Calculated properties

Zn₂Rh₄HfSi in P4/mmm, tetragonal
functional: DFT-LDA
formation enthalpy: -0.8 eV per atom

BiSn₆Au₃Sb₂ in C2/m, monoclinic, ε_[001] = -0.75%, uniaxial
functional: PET-OMat-S (machine-learned potential)
min. optical phonon freq. at Γ (imag. as negative): 44.42 1/cm

wurtzite indium(III) phosphide, shear strain of +1.5% between the [112̄0] and [0001] directions
functional: HSE
calculated band gap: 1.4 eV
expt.: InP (P63mc): band gap 1.42 eV (nanostructure, 300 K, photoluminescence)

CdMg5S4Te2 in P3m1
functional: GGA-PBEsol
remark: doubtful
mean high-frequency relative permittivity: 5.109
directionally averaged long-wavelength refractive index: 2.260